DFT results

Q: What does HSE06+D3(BJ) give for Sn<sub>2</sub>TeSe<sub>5</sub>S in Cm, No. 8?
A: The computed E<sub>gap</sub> is 0.55 eV.

Q: What does DFT-PBEsol give for Rb<sub>2</sub>AuBr in R3m, No. 160?
A: The Debye temperature Θ<sub>D</sub> from the average sound velocity is 103.6 K.

Q: What does DFT-PBEsol give for CaHe<sub>2</sub>HfF<sub>6</sub> in Fm-3m, No. 225?
A: The formation energy per atom is -3.08 eV atom⁻¹.

Q: What does DFT-PBEsol give for Hf2Cr3Pt in R-3m?
A: The volume is 14.9 Å3/atom.

Q: What does DFT-PBEsol give for tellurium disulfide in P4<sub>1</sub>2<sub>1</sub>2, No. 92 (remark: doubtful)?
A: The mean clamped-ion dielectric constant is 18.14 and the polarization-averaged long-wavelength refractive index is 4.259.

Q: What does N12 give for IrGa<sub>2</sub> in Fm-3m, No. 225?
A: The N(E) within ~0.2 eV of E<sub>F</sub> is 0.432 states/eV per atom, the mean carrier speed at the Fermi energy is 8.633 10⁵ m/s, the VRH shear modulus G is 30.37 GPa, the aggregate Young's modulus Y (VRH) is 85.36 GPa, the elastic stiffness coefficient c<sub>11</sub> is 178.5 GPa and the elastic stiffness coefficient c<sub>12</sub> is 136.6 GPa.

Task: estimate the PET-MAD-S 1.6 (machine-learned potential) result for AgTeF<sub>6</sub> in Fm-3m, No. 225 (+2.4% equibiaxial strain in (111), other strain components zero) (remark: without LO-TO splitting).
Answer: ω<sub>max</sub>(Γ) 449 cm⁻¹

Task: estimate the DFT-r2SCAN result for Na2PbGeSe4 in Cm (+0.75% biaxial strain in the (010) plane) (remark: without LO-TO splitting).
Answer: ω<sub>max</sub>(Γ) 271 cm⁻¹

Q: What does AM05 give for IrRh2Si2 in C2/m?
A: The N(E) within ~0.4 eV of E<sub>F</sub> is 0.250 states/eV per atom.

Task: estimate the DFT-r2SCAN result for Ge2SnTa in Pmc21, no. 26.
Answer: volume 22.2 Å3/atom

Task: estimate the MACE-MPA-0 (machine-learned potential) result for InGa<sub>5</sub>Al<sub>2</sub>O<sub>12</sub> in P1, No. 1.
Answer: bulk modulus B 171 GPa

Q: What does PET-OMat-S (machine-learned potential) give for Ge<sub>5</sub>SSe<sub>2</sub>Te<sub>2</sub> in R3m, No. 160 (biaxial ε<sub>∥</sub> = -1%, (0001) plane)?
A: The volume is 25.0 Å3/atom.

Q: What does TASK give for GaSb3STe5 in R3m (at 2 GPa)?
A: The N(E) within ~0.2 eV of E<sub>F</sub> is 0.074 states/eV per atom.

Task: estimate the TM result for In<sub>3</sub>NAsSb in P3m1, No. 156 (under uniaxial strain of +1% in the [1-100] direction).
Answer: computed E<sub>gap</sub> 0.00 eV

Task: estimate the r2SCAN+D3(BJ)+SOC result for TaWGe<sub>2</sub>Si<sub>2</sub> in C2/m, No. 12.
Answer: volume 14.5 Å3/atom

Q: What does DFT (LDA) give for Tl<sub>4</sub>InBr<sub>3</sub>I<sub>2</sub> in C2/m, No. 12?
A: The formation energy per atom is -0.91 eV atom⁻¹.

Q: What does PET-MAD-S 1.6+D3(BJ) (machine-learned potential) give for As2OSeS in P1 (-1.6% equibiaxial strain in (010))?
A: The lowest Γ-point phonon frequency excluding acoustic modes (imaginary reported as negative) is 42.47 cm⁻¹.

Task: estimate the PET-OMAD-S+D3(BJ) (machine-learned potential) result for indium(II) sulfide in R-3m, No. 166 (biaxial ε<sub>∥</sub> = -2%, (0001) plane).
Answer: volume 24.0 Å3/atom
In experiments on unstrained InS (Pnnm), the volume is 23.29 Å³/atom (diffraction).

Task: estimate the DFT-PBEsol result for PdPtAuCu<sub>2</sub> in Cm, No. 8.
Answer: N(E) within ~0.4 eV of E<sub>F</sub> 0.592 states/eV per atom, VRH shear modulus G 49.02 GPa, aggregate Young's modulus Y (VRH) 135.8 GPa, maximum zone-centre vibrational frequency of the computational cell 212.2 cm⁻¹, energy relative to the composition-weighted average of Pd<sub>2</sub>AuCu<sub>2</sub> and Pt<sub>2</sub>AuCu<sub>2</sub> in their C2/m forms -1.870 meV/atom and Poisson's ratio from the Hill-averaged bulk and shear moduli 0.385

Task: estimate the r2SCAN+rVV10 result for Pb<sub>5</sub>SSe<sub>4</sub> in C2/m, No. 12 (remark: doubtful).
Answer: electron effective mass m* 0.15 m₀

Task: estimate the OFR2 result for LiO<sub>8</sub> in C2, No. 5.
Answer: N(E) within ~0.2 eV of E<sub>F</sub> 0.296 states/eV per atom

Task: estimate the DFT-r2SCAN result for Ir<sub>3</sub>Au in R-3m, No. 166 (biaxial ε<sub>∥</sub> = +1%, (0001) plane).
Answer: volume 15.2 Å3/atom

Task: estimate the DFT (LDA) result for AuBiOS in Cmme, No. 67.
Answer: Debye temperature Θ<sub>D</sub> from the average sound velocity 221.6 K

Task: estimate the PBEsol+D3(BJ) result for BiNO<sub>2</sub>F<sub>6</sub> in Cmmm, No. 65 (remark: doubtful: it relaxed to a cell whose proportions differ from the given one's by over 8%).
Answer: lowest Γ-point phonon frequency excluding acoustic modes (imaginary reported as negative) -43.81 cm⁻¹

Task: estimate the PET-MAD-S 1.6 (machine-learned potential) result for InGa<sub>3</sub>As<sub>2</sub>Sb<sub>2</sub> in R3m, No. 160 (remark: without LO-TO splitting).
Answer: ω<sub>max</sub>(Γ) 258 cm⁻¹

Q: What does DFT-HSE06 give for AuGaO<sub>2</sub> in P6<sub>3</sub>/mmc, No. 194?
A: The formation energy per atom is -1.19 eV atom⁻¹.

Q: What does rVV10 give for Hf<sub>2</sub>Sn<sub>3</sub>S<sub>10</sub> in P-3m1, No. 164?
A: The volume is 23.3 Å3/atom.

Q: What does DFT-PBEsol give for BaZrN<sub>2</sub>O<sub>8</sub> in P-3m1, No. 164 (remark: without LO-TO splitting)?
A: The ω<sub>max</sub>(Γ) is 1097 cm⁻¹.

Q: What does PET-OMAD-S+D3(BJ) (machine-learned potential) give for CuF3 in R-3c (-1.2% biaxial strain in the (10-10) plane) (remark: without LO-TO splitting)?
A: The ω<sub>max</sub>(Γ) is 576 cm⁻¹.

Q: What does DFT-PBEsol give for LaPdMnGe<sub>2</sub> in I-4m2, No. 119 (biaxial ε<sub>∥</sub> = +2%, (110) plane) (remark: without LO-TO splitting)?
A: The ω<sub>max</sub>(Γ) is 227 cm⁻¹.

Task: estimate the DFT-PBEsol result for RuRhPtAl<sub>3</sub> in Amm2, No. 38 (biaxial ε<sub>∥</sub> = +1.5%, (001) plane).
Answer: lowest Γ-point phonon frequency excluding acoustic modes (imaginary reported as negative) 107.7 cm⁻¹

Task: estimate the DFT-r2SCAN result for InGa<sub>5</sub>Bi<sub>6</sub> in P3m1, No. 156 (at 2 GPa).
Answer: volume 31.7 Å3/atom